{"compound": "spinel CuRh2S4", "space_group": "Fd-3m", "method": "r2SCAN+rVV10", "bulk modulus [GPa]": 126}
{"compound": "LaPt5", "space_group": "P6/mmm", "system": "(0001) surface", "method": "r2SCAN", "surface energy per unit area [J m⁻²]": 1.9}
{"compound": "Bi6MoO12", "space_group": "R-3", "method": "G0W0 from r2SCAN", "one-shot GW band gap [eV]": 2.75}
{"compound": "Ba8Zn7Mo(CO3)8F16", "space_group": "Pm", "method": "r2SCAN", "remark": "the magnetic order is undecided", "total magnetic moment per atom [μB per atom]": 0.0}
{"compound": "Ag3BiSe2S2", "space_group": "C2", "method": "HSE06", "calculated minimum direct band gap [eV]": 0.17, "calculated energy gap including spin-orbit interaction [eV]": 0.17}
{"compound": "HfGa", "space_group": "Fm-3m", "method": "r2SCAN", "atomic volume [Å³ per atom]": 20, "experiment": "HfGa (Pbcm): volume = 18.35 Å³/atom (diffraction)"}
{"compound": "OsCu48Sn15", "space_group": "Fmm2", "method": "r2SCAN", "shear modulus [GPa]": 42, "elastic modulus [GPa]": 114}
{"compound": "Pd2TlTe", "space_group": "Pbcm", "method": "r2SCAN+rVV10", "atomic volume [Å³ per atom]": 21}
{"compound": "Mg4CdTe5", "space_group": "P3m1", "method": "r2SCAN", "atomic volume [Å³ per atom]": 34}
{"compound": "Ca8Nb8O24N", "space_group": "Pm", "system": "no spin", "method": "r2SCAN", "density [g/cm³]": 4.92, "cohesive energy of the solid [eV atom⁻¹]": 6.43, "total density of states (TDOS) at EF [per eV per atom]": 0.253}
{"compound": "CaCd2ZnTe4", "space_group": "I-4", "method": "r2SCAN+rVV10", "shear modulus [GPa]": 9, "elastic modulus [GPa]": 26}
{"compound": "BaCuSF (barium copper sulfur fluoride)", "space_group": "P4/nmm", "method": "r2SCAN", "heat of formation [eV atom⁻¹]": -2.3}
{"compound": "Mn2Pd3", "space_group": "Cmmm", "system": "(011) facet", "method": "r2SCAN", "surface energy per unit area [J m⁻²]": 1.8}
{"compound": "BiAsTeSe2", "space_group": "R3m", "system": "(11-20) facet", "method": "r2SCAN+rVV10", "surface energy per unit area [J m⁻²]": 0.5}
{"compound": "KCuZrS3", "space_group": "Cmcm", "method": "r2SCAN", "density [g/cm³]": 3.71, "E_hull (compound itself excluded from the hull) [meV/atom]": -73, "cohesive energy of the solid [eV atom⁻¹]": 4.71}
{"compound": "Bi28Mo2O47", "space_group": "P1", "method": "r2SCAN+U", "density [g/cm³]": 8.48, "E_hull (compound itself excluded from the hull) [meV/atom]": 28}